According to MACE-MPA-0 (machine-learned potential), the iron cobalt boride Fe5Co3B4 (Cm, monoclinic) has a bulk modulus of 239 GPa.
In experiments on unstrained MnFe2Si (Fm-3m), the saturation moment per atom is 0.4625 μB (2 K, spontaneous magnetization). At the GGA-PBEsol level, the manganese iron silicide MnFe2Si (Fm-3m, cubic) (-1% [111] uniaxial strain) shows a magnetic moment of 0.75 μB/atom.